Calculated properties

Crystal; Space group; Case; Method; Computed band gap [eV]; expt.
RuTa2N3; P-6; -; PW91; 0.00; -
ordered Mg0.25Zn0.75O; Pm; at 2 GPa; HSE06@PBE; 3.04; Mg0.25Zn0.75O (alloy, P63mc): band gap = 3.83 eV (film, optical absorption)
Ta2SrBa3O9; P-3m1; +0.8% biaxial strain in the (11-20) plane; DFT-r2SCAN; 4.03; -
HfCdSi2O7; C2; -; HSE06@PBE; 5.46; -